First-principles data

| formula | symmetry | case | functional | result | experiment |
|---|---|---|---|---|---|
| clausthalite (PbSe) | - | (001) biaxial strain, ε = +2% | revTPSS | min. optical phonon freq. at Γ (imag. as negative) 25.90 cm-1 | - |
| In2O3 | Pbcn | - | PBEsol | min. optical phonon freq. at Γ (imag. as negative) 92.23 cm-1 | - |
| KF | Fm-3m | +3.6% biaxial strain in the (111) plane | PBE | min. optical phonon freq. at Γ (imag. as negative) 146.0 cm-1; average electronic part of the relative permittivity 1.933; long-wavelength refractive index n∞ averaged over polarisation directions 1.390; optical birefringence (extraordinary minus ordinary) -0.007 | unstrained KF (Fm-3m): electronic permittivity 1.85, refractive index 1.355 (long-wavelength limit, n infinity) |
| In3PAs2 | I-4m2 | - | PBE | min. optical phonon freq. at Γ (imag. as negative) 50.10 cm-1 | - |
| MnBi | P63/mmc | - | PBEsol | min. optical phonon freq. at Γ (imag. as negative) 90.85 cm-1 | - |
| Ni6AuCu2Sn3 | Immm | - | MACE-MPA-0 (machine-learned potential) | min. optical phonon freq. at Γ (imag. as negative) 47.16 cm-1 | - |
| MgZnO2 | R3m | +0.8% biaxial strain in the (0001) plane | PBEsol | min. optical phonon freq. at Γ (imag. as negative) 77.45 cm-1; average electronic part of the relative permittivity 3.935; long-wavelength refractive index n∞ averaged over polarisation directions 1.984 | - |
| LiMgAuSn | F-43m | - | PET-MAD-S 1.6 (machine-learned potential) | min. optical phonon freq. at Γ (imag. as negative) 104.6 cm-1 | - |